Simulation summary

C₇H₇NO₂S₄ (P2₁/c), at 2 GPa
functional: r2SCAN+D3(BJ)
remark: doubtful
mean electron mass: 3.27 electron masses

tin monosulfide (P2₁/m)
functional: r2SCAN+rVV10
volume: 24.3 Å³ per atom
experiment: SnS (Pnma): volume 24.31 Å³/atom (diffraction)

Ru₂CuAl₆ (C2/c)
functional: OFR2
density of states within about 0.4 eV of the Fermi level: 0.475 states/eV per atom

C₆H₁₂N₂S₄ (P-1)
functional: HISS
remark: doubtful
hole mass (harmonic mean over directions): 2.134 m_e

Cs2NiF5 (P4/mmm)
functional: DFT-HSE06
elastic Debye temperature: 214.2 K

Cs2PtIClBr2 (Pm)
functional: PET-OMat-S (machine-learned potential)
volume: 45.2 Å³ per atom

Zr₄Pt₄SnGeSi₂ (Pm), +2.4% uniaxial strain along [001], other dimensions held
functional: GW (G₀W₀@r2SCAN)
calculated smallest direct gap: 1.484 eV

Hf₄C₃Se (Cmmm)
functional: MACE-MPA-0 (machine-learned potential)
bulk modulus: 219 GPa

Zr5MnSb3 (P63/mcm), spins alternating (0001) planes
functional: DFT-r2SCAN
net moment: 0.00 μB per atom

UGeSe (I4/mmm), +1.5% uniaxial strain along [001]
functional: DFT-PBEsol
net moment: 0.63 μB per atom

InPd6Te (P4/mmm), -1% uniaxial strain along [110]
functional: DFT-r2SCAN
lattice constant a: 4.001 Å
lattice constant c: 8.125 Å
density: 11.25 g/cm³
mean distance to the nearest neighbour: 2.812 Å
shortest distance from Pd to its first shell of neighbours: 2.812 Å
longest distance from Pd to its first shell of neighbours: 2.866 Å

C₁₀H₄N₂S₂ (P-1), -1% biaxial strain in the (010) plane
functional: DFT (LDA)
remark: doubtful
hole mass (harmonic mean over directions): 2.147 m_e

CoNiAg (P3m1), on the lattice of CoNiCu
functional: DFT-PBEsol
calculated band gap: 0.00 eV

Ba₂ScNbO₆ (Amm2)
functional: DFT-HSE06
calculated band gap: 2.64 eV

Zn₃Al₂S₅Se (R3), +3% biaxial strain in the (0001) plane, other dimensions held
functional: revPBE0
calculated band gap: 3.85 eV

Pb₂CrWO₆ (Fm-3m)
functional: DFT-r2SCAN
volume: 12.4 Å³ per atom